| Formula | Space group | System | Functional | Remark | Result | observed |
|---|---|---|---|---|---|---|
| monoclinic NaLi2Rh3O6 | C2/m | - | DFT (PBEsol) | - | density 6.208 g/cm³; mean distance to the closest neighbouring atom 2.078 Å; lattice constant a 5.334 Å; b lattice parameter 9.223 Å; lattice parameter c 5.125 Å; β (conventional cell) 110.5 degrees | - |
| Hg4SeS3 | P-43m | - | DFT (PBEsol) | - | G_Hill 14.94 GPa; Hill-averaged Young's modulus 41.25 GPa; ω_max(Γ) of the simulation cell 260.7 cm-1; HgS–HgSe mixing energy (F-43m endmembers as reference) 3.920 meV atom⁻¹; Poisson's ratio (Voigt–Reuss–Hill average) 0.381; polycrystalline longitudinal elastic wave velocity vl 3.175 km s⁻¹ | - |
| H-phase Ti2AlN | - | -1% biaxial strain in the (0001) plane | DFT (PBEsol) | - | mean atomic volume 12.7 Å^3/atom | - |
| tetragonal AlBN2 | P-4m2 | +4.5% biaxial strain in the (001) plane, other dimensions held | PET-MAD-S 1.6 (machine-learned potential) | - | E(ε) − E(0) 56.60 meV atom⁻¹; mean in-plane stress σ∥ (positive = tensile) 22.75 GPa | - |
| ZnTe | - | +0.5% biaxial strain in the (001) plane | PET-OMAD-S (machine-learned potential) | - | mean atomic volume 28.1 Å^3/atom | unstrained ZnTe (F-43m): volume 28.22 Å³/atom (diffraction) |
| cubic V3Si | - | - | DFT (PBEsol) | - | density of states N(E) averaged over approximately EF ± 0.2 eV 1.483 states/eV per atom; G_Hill 34.93 GPa; Hill-averaged Young's modulus 99.24 GPa; single-crystal elastic constant C11 231.0 GPa; single-crystal elastic constant C12 197.2 GPa; single-crystal elastic constant C44 56.49 GPa | Young's modulus 213 GPa (ultrasonic), C11 233.6 GPa (single crystal, 77 K, ultrasonic), C12 151 GPa (A15, single crystal, 77 K), C44 80.9 GPa (300 K) |
| cubic MgCu2Ge | Fm-3m | on the lattice of LiCu2Ge | MS2 | - | density of states N(E) averaged over approximately EF ± 0.2 eV 0.191 states/eV per atom; ⟨vF⟩ 7.824 10⁵ m/s | - |
| trigonal Ga3P2N | P3m1 | - | vdW-DF2 | - | mean atomic volume 19.4 Å^3/atom | - |
| simple cubic Bi | Pm-3m | - | WC | doubtful: it includes the strain energy of another functional's geometry | total energy with respect to the R-3m structure 36.38 meV atom⁻¹ | - |
| B2 RhAl | - | - | DFT (PBEsol) | - | lattice constant a 2.972 Å; density 8.215 g/cm³; mean distance to the closest neighbouring atom 2.574 Å; shortest Rh–neighbor distance in the first coordination shell 2.574 Å; maximum first-shell bond length around rhodium 2.574 Å | a = 2.98 Å (CsCl type), density 8.1 g/cm³ (X-ray) |
| rhombohedral HfSiC2 | R3m | +1% uniaxial strain along [0001] | DFT (PBEsol) | - | E(ε) − E(0) 1.235 meV atom⁻¹; axial stress under uniaxial loading (tensile positive) 3.221 GPa | - |
| tetragonal IrPtSi2 | P4/mmm | - | RPBE | - | enthalpy of formation -0.22 eV atom⁻¹ | - |
| Au | - | +3% biaxial strain in the (110) plane | r2SCAN meta-GGA | doubtful | E(ε) − E(0) 14.01 meV atom⁻¹ | - |
| HfZrTi2N4 | P4/mmm | - | PET-OMat-S (machine-learned potential) | - | G_Hill 137.9 GPa; Hill-averaged Young's modulus 351.1 GPa; single-crystal elastic constant C11 433.7 GPa; single-crystal elastic constant C12 204.7 GPa; single-crystal elastic constant C13 131.2 GPa; single-crystal elastic constant C33 518.9 GPa | - |
| 1T-SnS2 | - | at 6 GPa | GW (G0W0 from PBEsol) | - | computed band gap 1.35 eV | SnS2 (hexagonal, P-3m1) at ambient pressure: band gap 2.22 eV (300 K) |
| tetragonal WTiC | I-4m2 | - | DFT-LDA | - | enthalpy of formation -0.42 eV atom⁻¹ | - |